First-principles data

compound	symmetry	system	theory	remark	result	expt.
scheelite-type MoCaO₄	I4₁/a	-	HSE06	-	calculated least direct gap 4.88 eV	band gap 4.5 eV (tetragonal scheelite, single crystal, optical absorption)
H₃CO-Si-Si-NH₂ dimer structure (ε = −2%)	-	-	PBE	-	strain and crowding energy 0.17 eV per dimer; ionisation energy 3.57 eV	-
AlInO₃	P6₃/mmc	-	r2SCAN+rVV10	-	density 5.84 g/cm³; cohesive energy 5.60 eV/atom	-
K₂CsBN₂	I4/mmm	-	the study of doping limits (r2SCAN, against HSE06's band edges)	-	p-type doping limit above the valence-band top 0.30 eV	-
structure no. 879892 of silicon after addition of 1 arsenic and 2 gallium and removal of 1 silicon atom(s)	-	-	r²SCAN	-	energy from the start -0.52 eV	-
ThTeF₂(0 1 1) slab	Pmmn	-	r2SCAN+rVV10	-	semilocal ionisation energy 5.05 eV; semilocal electron affinity 3.39 eV	-
Hg impurity in a 10 nm Ga₂₁In₁₅N₃₆ layer	-	-	HSE06 multiphonon and radiative capture coefficients in Shockley-Read-Hall statistics	-	log10 of the SRH lifetime -4.43 s	-
WTl₂O₄	P3̄m1	-	HSE06	-	calculated least direct gap 4.24 eV	-
RbOH	Cmc2₁	-	r²SCAN	-	volume 15.7 Å³/atom	-
+2%-strained GaIn₃As₄	-	-	HSE with spin-orbit coupling, exact exchange interpolated by composition	-	height of the lowest X or L valley 0.703 eV	-
TiCl₂	R3̄m	spin-restricted	HSE06+D3	-	calculated least direct gap 1.70 eV; density 3.65 g/cm³	TiCl2 (CdI2 type, P-3m1): density 3.06 g/cm³ (X-ray diffraction)
TbNa₃Cl₆	Pca2₁	-	r²SCAN	4f moments left out	net moment 0.00 μB/atom	-
GaMgCl₃	R3̄	-	DD-RSH-CAM with spin-orbit coupling	-	calculated band gap 5.45 eV	-
CdIr2Se4	Fd-3m	interstitial H	the study of a defect (r2SCAN, against HSE06's band edges)	-	defect's formation energy in mid-gap, under the growth that favours it 1.87 eV	-
Ba2PtBi	Fm-3m	(111) surface	r²SCAN	perhaps lowered by a distortion	surface energy 0.23 J/m2	-
chloromagnesite (MgCl₂)	-	-	r2SCAN+rVV10	-	energy of formation -2.23 eV/atom	formation enthalpy -641.4 kJ/mol, or -2.216 eV/atom (298 K, experimental value from the JANAF tables)
KLa5H5S4	R3m	(01-18) surface	r²SCAN	-	surface energy 0.61 J/m2	-
Al₂TeS₂	Cmc2₁	-	r2SCAN+rVV10	-	volume 25.3 Å³/atom	-
CdK₄As₂	R3̄m	-	HSE06	-	calculated band gap 1.24 eV	-
NbC/AlN/GaN structure under −2.4% strain with a 13-monolayer AlN barrier and In in channel plane 4	-	-	our DFT code (LDA)	planes in order from the GaN	sheet density 23.4 10¹²/cm²; least buckling of a nitride plane 0.58 Å; depth of the electron gas 7.77 Å	-
tetragonal Zn₂BaAs₂(1 0 3) slab	-	-	r2SCAN+rVV10	-	ionization energy 3.86 eV	-
BaSi₂	P6/mmm	-	PBE	-	energy of formation -0.34 eV/atom	BaSi2 (Pnma): formation enthalpy -140 kJ/mol (powder, Knudsen effusion vapour pressures)
ZrGeSi	Cmcm	spin-restricted	r²SCAN	-	energy of formation -0.63 eV/atom	-
LiLa2Mg3	P4332	-	r²SCAN	-	energy of formation -0.09 eV/atom	-
Cd₂Cs₂O₃	C2/m	-	r2SCAN+rVV10	-	volume 21.6 Å³/atom	-
Ti₂ScAs₃Se₆(0001) slab	P3̄1m	-	r²SCAN	-	work function 6.09 eV	-
NiEuSi₂	Cmcm	-	r²SCAN	-	largest atomic moment 6.65 μB; magnetisation 0.00 T; size of the spin polarisation at Fermi level 0.0 %; lead of parallel spins over the best other order -30 meV per magnetic atom	-
Pd₁₃Zr₇	C2/m	interstitial H	BEEF-vdW	-	binding energy of one added H atom 0.20 eV; volume that one added H atom takes up 3.7 Å³; change of the cell's net moment with one H atom added 0.00 μB	-
singly negative NV centre in zinc-blende SiC with tin on three back sites, a lattice strain of (−2, −2, −2)% and a nuclear spin bath of 3.9% ¹³C and 0.5% ²⁹Si	-	-	VASP (PBE) and PyCCE	-	contact coupling a of ¹³C at C1 81.6 MHz; nuclear memories per centre 0.462; Ramsey time T2* 2.20 µs	-
PbPd₂Tm₄Ca	I4/mcm	-	r²SCAN	-	volume 25.0 Å³/atom	-
Pb₂Na₂O₃	I2₁3	-	r²SCAN	-	volume 17.3 Å³/atom	-
Mo₃As₄	C2/m	-	r²SCAN	-	energy of formation -0.23 eV/atom	-